With DFT (PBE), we obtain for Au$_{2}$Sc$_{4}$LiNaO$_{8}$ [P$\bar{1}$] a formation energy of -2.53 eV/atom.

With DFT (PBE), we obtain for LaGa2 [P6/mmm] a formation energy of -0.71 eV/atom. Experimentally, LaGa2 (P6/mmm) has a formation enthalpy of -208 kJ/mol (give or take 0.025, by direct synthesis calorimetry).